First-principles data

CdI2-type MnI2 by BLYP (remark: it relaxed far from the starting structure) -> theoretical electronic band gap 1.6 eV; vs measured: MnI2 (P-3m1): band gap = 4.4 eV (film, 1 layer, scanning tunnelling microscopy and spectroscopy)
tetragonal CsPb2Br5 (I4/mcm, tetragonal), geometry from r2SCAN plus rVV10 nonlocal correlation by DD-r²SCANH with spin-orbit coupling -> theoretical direct band gap 4.27 eV